r²SCAN+rVV10 shifted to the HSE06 gap run on CsNaThBr6 (space group P-31c) finished: long-wavelength limit of the optical refractive index n_∞ = 1.68, high-frequency dielectric constant = 2.82, refractive index at a wavelength of 589 nm = 1.71, Δn (long-wavelength limit) = 0.001, birefringence at 589 nm = 0.001, Abbe's number = 34
r²SCAN shifted to the HSE06 gap run on InAlP2 (space group P-4m2) finished: long-wavelength limit of the optical refractive index n_∞ = 2.84, high-frequency dielectric constant = 8.07, refractive index at a wavelength of 589 nm = 3.11, Δn (long-wavelength limit) = 0.029, birefringence at 589 nm = 0.020, absorption threshold for vertical transitions at α = 1 μm⁻¹ = 2.52 eV; vs lab value: InAlP2 (alloy, F-43m): refractive index = 2.9251 (film, at 1735.21 nm, spectroscopic ellipsometry at 1.735 µm)
r2SCAN run on Sc2Rh4Pd2B (space group I4/mmm) finished: C_abs/V of a small sphere in water (400–700 nm) = 10 μm²/μm³, C_abs/V of a small sphere in water (700–1350 nm) = 5.6 μm²/μm³
r2SCAN run on La2Au5Al5 (space group Pmmm) finished: unscreened plasma frequency = 4.75 eV, RMS Fermi velocity = 7.21 ×10⁵ m/s, ρ_0 × λ = 16.6 ×10⁻¹⁶ Ω m², ħω_p,min = 4.60 eV, maximum plasma frequency = 4.84 eV, ρλ product along the best axis = 15.5 ×10⁻¹⁶ Ω m²
r²SCAN+rVV10 run on SrZnAsCl (space group R-3m) finished: in-plane electron effective mass m*_ab = 0.10 m_0
HSE06 run on K3BrF6 (space group P2_1/c) finished: calculated bandgap = 5.0 eV
r2SCAN run on Y3Pd2Si4 (space group C2/m) (remark: metallic, and in good metals electrons carry most of the heat) finished: bulk modulus divided by modulus of rigidity = 2.00, v_l = 5.69 km s⁻¹, v_t = 3.12 km s⁻¹, Debye sound velocity v_D = 3.47 km s⁻¹, Debye temp. = 383 K, κ_ph,min = 0.91 W/mK
r²SCAN+U run on K2PbPuCl8 (space group P2/m) finished: site-resolved magnetic moment (Pu) = 3.86 μ_B
r²SCAN+rVV10 run on SmOI (space group P4/nmm) finished: electron effective mass m_n* (density of states) = 4.9 m_0, 300 K effective density of conduction-band states N_C = 2.7e+20 cm⁻³, energy offset of the second conduction band from the first = 0.00 eV, m_h* = 0.79 m_0, hole density-of-states effective mass = 4.0 m_0, hole effective density of states (Nv) at 300 K = 2e+20 cm⁻³
r²SCAN shifted to the HSE06 gap with spin–orbit coupling run on C4H4O4Pb (space group P2_1/c) finished: absorption threshold for vertical transitions at α = 1 μm⁻¹ = 4.64 eV, calculated absorption threshold measured from the band-gap energy = 0.21 eV, absorption threshold for vertical transitions at α = 10 μm⁻¹ = 5.00 eV, optical absorption coefficient for vertical transitions at a wavelength of 589 nm = 0.00 per μm, ideal solar cell efficiency for a 0.5 μm thick absorber with direct absorption only = 0.0 %
r2SCAN run on La2MgAu3Al4 (space group P-4m2) finished: shortest Au–Al bond length = 2.53 Å, shortest Mg–Al bond length = 2.71 Å, shortest La–Al bond length = 3.35 Å
r2SCAN run on Cu2RhTeO6 (space group P-1) finished: elastic constant C11 = 203 GPa, elastic constant C12 = 74.9 GPa, elastic constant C13 = 71.6 GPa, elastic constant C22 = 137 GPa, elastic constant C23 = 101 GPa, elastic constant C33 = 190 GPa
r2SCAN run on ThNbN3 (space group Cmcm) finished: elastic constant C11 = 314 GPa, elastic constant C12 = 144 GPa, elastic constant C13 = 153 GPa, elastic constant C22 = 262 GPa, elastic constant C23 = 69.4 GPa, elastic constant C33 = 298 GPa
r2SCAN run on SrYZn2 (space group P4/mmm) finished: formation energy per atom = -0.3 eV atom⁻¹
r2SCAN run on Zr5InSn3 (space group P6_3/mcm) finished: Bader partial charge averaged over Zr sites = 1.09 e, Bader partial charge averaged over In sites = -0.94 e, Bader partial charge averaged over Sn sites = -1.51 e
r²SCAN+rVV10 run on AgMn(IO3)4 (space group P-1) finished: mean combined spin moment of each Mn atom and the polarization it induces = 4 μ_B